First-principles data

Q: What does r²SCAN+rVV10 give for TiNF [P4/nmm]?
A: The cell volume per atom is 11.2 Å³ per atom.

Task: estimate the r²SCAN+rVV10 result for Sc2CBr2 [R-3m].
Answer: cell volume per atom 19.9 Å³ per atom

Task: estimate the r2SCAN result for Ga3In6Ni2K [P6/mmm].
Answer: cell volume per atom 21.2 Å³ per atom

Task: estimate the r²SCAN+rVV10 result for AuRbP [Cmce].
Answer: cell volume per atom 27.6 Å³ per atom

Task: estimate the r2SCAN result for MoSBr [F-43m].
Answer: cell volume per atom 21.0 Å³ per atom

Task: estimate the r2SCAN result for HgAs2O6 [P-31m].
Answer: cell volume per atom 11.5 Å³ per atom
In the lab, it shows a volume of 11.28 Å³/atom (293 K, diffraction).

Task: estimate the r2SCAN result for Ra2Ge [Fm-3m].
Answer: cell volume per atom 46.9 Å³ per atom

Q: What does r²SCAN+rVV10 give for pašavaite (Pb2Pd3Te2)?
A: The cell volume per atom is 23.6 Å³ per atom.
As measured, it has a volume of 23.04 Å³/atom (diffraction).

Q: What does r²SCAN+rVV10 give for CuRbS [Cmcm]?
A: The cell volume per atom is 32.0 Å³ per atom.

Task: estimate the r2SCAN result for V5Ag3O14 [P31m].
Answer: cell volume per atom 13.5 Å³ per atom

Task: estimate the r²SCAN+U result for CoBaGe2O6 [Pmmm].
Answer: cell volume per atom 11.7 Å³ per atom

Task: estimate the r2SCAN result for LiCaAl6 [Fm-3m].
Answer: cell volume per atom 18.0 Å³ per atom

Task: estimate the r²SCAN+rVV10 result for SbSO4F [P-1].
Answer: cell volume per atom 13.8 Å³ per atom

Q: What does r2SCAN give for MgTeO4 [Cmmm]?
A: The cell volume per atom is 11.1 Å³ per atom.

Q: What does r2SCAN give for RuTaP [F-43m]?
A: The cell volume per atom is 16.4 Å³ per atom.

Q: What does r²SCAN+rVV10 give for Sn3CaF8 [Ia-3]?
A: The cell volume per atom is 17.6 Å³ per atom.